Calculations on Li3Cu2SbO6 (space group No. 12) (compare: mixture) with RPBE yield a V_0 (RPBE) of 10.60 Å3/atom, a RPBE enthalpy of formation ΔH_f at 0 K of -1.232 eV per atom and a maximum local magnetic moment (RPBE) of 0.58 μB.
Calculations on TaWO5(ClO2) (space group No. 2) with r2SCAN, of the electrons alone, at long wavelengths yield a n_max − n_min of 0.168 and a n of 2.169.
Calculations on ScAlMoO6 (space group No. 149) with r2SCAN+U yield a compression modulus of 188 GPa.
Calculations on LiZnPS4 (lithium zinc thiophosphate) (space group No. 82) with r2SCAN+rVV10 yield an atomic volume of 20 Å3/atom. As measured, it has a volume of 20.96 Å³/atom (diffraction).
Calculations on Zr6MoTe2 (space group P-62m) with PBEsol yield a heat of formation of -0.5 eV per atom.
With r2SCAN+rVV10, we obtain for Th2Rh (space group I4/mcm) an atomic volume of 25 Å3/atom.
Calculations on NaLiMnSe2 (space group No. 156) with r²SCAN yield a crystal density of 3.71 g/cm³, a formation energy with respect to competing phases of -16 meV atom⁻¹ and a cohesive energy (E_coh) of 3.42 eV per atom.
Calculations on Ge2BrCl7 (space group No. 6) with rev-vdW-DF2 yield a crystal density of 2.59 g/cm³ and a formation energy with respect to competing phases of 19 meV atom⁻¹.